Simulation summary

Ag2PdPt5 (space group Immm, No. 71) was studied in rMS-RPBEl, where its volume equals 15 Å³/atom. AlIn7Sb8 (space group R3m, No. 160) was studied in PET-MAD-S 1.6+D3(BJ) (machine-learned potential), where its shear modulus (Hill average) equals 21.62 GPa, its Young's modulus (Hill average) equals 56.07 GPa, its elastic constant C11 equals 79.28 GPa, its elastic constant C12 equals 30.90 GPa, its elastic constant C13 equals 26.64 GPa and its elastic constant C33 equals 86.19 GPa. Within r²SCAN, Ru2Si (space group P-62m, No. 189) is found to have a density of states within about 0.2 eV of the Fermi level of 0.668 states/eV per atom. RbHgF (space group P4/nmm) was studied in PBEsol+D3 (remark: doubtful: it relaxed to a cell whose proportions differ from the given one's by over 8%), where its volume equals 23 Å³/atom. As measured, Y2C (R-3m) has a band gap of 0 eV (metallic, no gap). Within GGA-PBEsol, diyttrium carbide (space group P6_3/mmc, No. 194) is found to have a calculated band gap of 0.0 eV. Within r²SCAN, 27R-SiC (space group R3m) (+3% uniaxial strain along [1-100], other dimensions held) is found to have an energy relative to the unstrained cell of 14.61 meV/atom and a uniaxial stress, positive in tension of 14.77 GPa. Within GGA-PBEsol, GaVO4 (space group I-4) is found to have a lowest optical phonon at the zone centre (negative if imaginary) of 64.82 cm⁻¹, a mean electronic relative permittivity of 2.856, a long-wavelength refractive index (mean over directions) of 1.690 and a birefringence (extraordinary less ordinary index) of 0.008. Within HSE, Sc4PSe3 (space group Pm-3m) (-1% biaxial strain in the (111) plane) is found to have a volume of 19 Å³/atom. Within rev-vdW-DF2, τ-MnAl (space group P4/mmm) (-2.4% biaxial strain in the (110) plane) is found to have a net magnetic moment of 1.1 μB/atom. Mo2Se5Te3Ti2 (space group P3m1, No. 156) ((0001) in-plane biaxial strain of +2%) was studied in vdW-DF3-opt1, where its calculated band gap equals 0.0 eV. Experiment gives unstrained GeO2 (rutile, P42/mnm) a band gap of 4.68 eV (10 K, optical absorption). Within HISS, alpha-cristobalite GeO2 (space group P41212) (+1.5% uniaxial strain along [100]) is found to have a calculated band gap of 6.8 eV. Within MACE-MPA-0 (machine-learned potential), MoSi4TiV2 (space group Pm, No. 6) (remark: without LO-TO splitting) is found to have a highest zone-center phonon frequency of 414 cm-1. BaN6 (space group Fddd) was studied in EV93, where its mean electron effective mass equals 0.94 m_e. AuS2Sc (space group R3m, No. 160) was studied in GGA-PBEsol (remark: doubtful), where its mean electronic relative permittivity equals 12.36 and its long-wavelength refractive index (mean over directions) equals 3.515. Within SevenNet-0+D3(BJ) (machine-learned potential), Br7ClMo2O2 (space group P1, No. 1) is found to have a volume of 24 Å³/atom. Within GGA-PBEsol, CaMgSe2 (space group R3m, No. 160) is found to have an elastic constant C13 of 26.76 GPa, an elastic constant C33 of 133.3 GPa, an elastic constant C44 of 28.12 GPa, a Poisson's ratio (Hill average) of 0.261, a longitudinal speed of sound in a polycrystal of 4.976 km/s and a transverse speed of sound in a polycrystal of 2.831 km/s. Within PET-MAD-S 1.6 (machine-learned potential), Ge3S2Sn2Te3 (space group Cm, No. 8) (+1% strain along the [100] axis, no transverse cell relaxation) is found to have a lowest optical phonon at the zone centre (negative if imaginary) of 37.05 cm⁻¹. GeMnZn (space group P4/nmm, No. 129) was studied in HISS (remark: not the ground state), where its volume equals 17 Å³/atom. LaY2NO2 (space group P-3m1) was studied in BEEF-vdW, where its calculated band gap equals 0.0 eV. Within OFR2, iron(II) oxide (space group Cmcm, No. 63) is found to have a net magnetic moment of 0.0 μB/atom. BrCaCl5Mn (space group P1, No. 1) was studied in LDA (remark: doubtful: it includes the strain energy of another functional's geometry), where its energy of mixing from CaMnCl6 and CaMnBr6 in the C2 structure equals -1.234 meV/atom. FeSbZn (space group P4/nmm, No. 129) was studied in r²SCAN (remark: doubtful: a missing or small moment may come from starting with too little spin, or none), where its density equals 8.265 g/cm³, its mean distance to the nearest neighbour equals 2.557 Å, its lattice constant a equals 4.116 Å, its lattice constant c equals 5.763 Å and its mean distance from the Zn site to its 9 nearest neighbours equals 2.728 Å. Within r²SCAN, AgGaPt2 (space group I4/mmm, No. 139) is found to have a resistivity times mean free path, ρλ (in the basal plane) of 13.45 10⁻¹⁶ Ω m² and a resistivity times mean free path, ρλ (along c) of 8.213 10⁻¹⁶ Ω m². Within HSE, Ge3SiTa4Ti4 (space group Amm2, No. 38) ((100) in-plane biaxial strain of -1.2%) is found to have a calculated band gap of 0.0 eV. Within r2SCAN-L, Ba2HfO6Pt (space group Fm-3m, No. 225) is found to have a volume of 14 Å³/atom. AgPdSc2 (space group Fm-3m, No. 225) was studied in GGA-PBEsol (remark: without LO-TO splitting), where its highest zone-center phonon frequency equals 229 cm-1. NiRh2V (space group P4/mmm, No. 123) was studied in GGA-PBEsol, where its volume equals 12 Å³/atom. Cu2Ir2Mo3W (space group C222, No. 21) was studied in GGA-PBEsol, where its longitudinal speed of sound in a polycrystal equals 5.189 km/s, its transverse speed of sound in a polycrystal equals 2.354 km/s and its elastic Debye temperature equals 327.6 K. Within SevenNet-l3i5 (machine-learned potential), AuBa2NaO4 (space group P4/mmm, No. 123) is found to have a lowest optical phonon at the zone centre (negative if imaginary) of 58.29 cm⁻¹. Within rVV10, HfSe2Te2W (space group P3m1, No. 156) is found to have a calculated band gap of 0.0 eV. Within HSE, CaNbO6Ta (space group Cm, No. 8) is found to have a calculated smallest direct gap of 5.420 eV. Within r²SCAN, CuS3SrY (space group Cmcm, No. 63) is found to have a calculated smallest direct gap of 1.742 eV.